Simulation summary

Q: What does GGA-PBE give for β-NaS (uniaxial strain ∥ [0001]: +1%) (remark: without LO-TO splitting)?
A: The ω$_{max}$(Γ) is 431 cm-1.
In the lab, unstrained NaS (P63/mmc) shows a highest zone-centre phonon of 450 cm⁻¹ (powder, Raman).

Task: estimate the r²SCAN result for ordered Sn$_{0.2}$Si$_{0.8}$C (#156) (biaxial ε$_∥$ = +0.75%, (0001) plane).
Answer: electron band mass 0.33 m_0

Q: What does GGA-PBEsol give for NiPd$_2$PtSi$_2$ (#156)?
A: The N(E) within ~0.2 eV of E$_F$ is 0.351 states/eV per atom.

Q: What does LDA give for ordered Si$_{0.5}$Ge$_{0.5}$ (#25) (biaxial ε$_∥$ = -1.5%, (001) plane)?
A: The length of lattice vector a is 3.847 Å, the unit-cell parameter b is 11.53 Å, the lattice parameter c is 5.561 Å, the crystal density is 4.067 g cm⁻³, the avg. NN distance r$_{NN}$ is 2.355 Å and the minimum first-shell distance around Ge is 2.368 Å.

Q: What does LDA give for ordered SnS$_{0.75}$SeTe$_{0.25}$ (#156) (uniaxial strain ∥ [0001]: +3%)?
A: The N(E) within ~0.4 eV of E$_F$ is 0.165 states/eV per atom.

Task: estimate the RPBE result for Cu$_2$Mg Laves phase (external pressure of 20 GPa).
Answer: volume 12.9 Å3/atom
In the lab, Cu2Mg (Fd-3m) at ambient pressure shows a volume of 14.42 Å³/atom (diffraction).

Task: estimate the r2SCAN+rVV10 result for ordered InGa$_{0.5}$Al$_{0.5}$O$_3$ (#8).
Answer: electron band mass 0.26 m_0

Task: estimate the LAK result for LuNbO4 (P-4m2).
Answer: formation energy per atom -3.22 eV/atom

Q: What does GGA-PBEsol give for Ni2MnIn (Pm-3m) (remark: doubtful: it includes the strain energy of another functional's geometry)?
A: The ΔE relative to the Fm$\bar{3}$m configuration is 14.36 meV atom⁻¹.

Task: estimate the GGA-PBEsol result for wurtzite CdTe (P63mc).
Answer: electron band mass 0.06 m_0
In experiments on CdTe (F-43m), the electron mass is 0.11 m_e (density-of-states).

Q: What does r2SCAN+rVV10 give for AsSbSe$_2$Te (#160)?
A: The hole conductivity effective mass (directional harmonic mean) is 0.095 m_0.

Task: estimate the EAM (force field) result for ZrGa2-type Al$_2$Ti.
Answer: volume 16.6 Å3/atom
In the lab, it shows a volume of 16.09 Å³/atom (diffraction).

Task: estimate the PET-OMAD-S (machine-learned potential) result for ordered Cd$_{0.5}$Hg$_{0.5}$Te (#26).
Answer: formation energy per atom -0.25 eV/atom

Q: What does HSE06@PBE give for Si$_2$CO$_6$ (#21) (external pressure of 2.5 GPa)?
A: The calculated direct gap E$_g$,dir is 8.079 eV.

Task: estimate the r²SCAN result for W3Ti2Si4 (C2/m).
Answer: formation energy per atom -0.19 eV/atom

Q: What does PET-MAD-S 1.6 (machine-learned potential) give for ordered Sc$_{0.25}$Ga$_{0.25}$Al$_{0.5}$N (#10)?
A: The frequency of the lowest Γ-point optical mode (negative values denote imaginary frequencies) is 154.2 cm-1.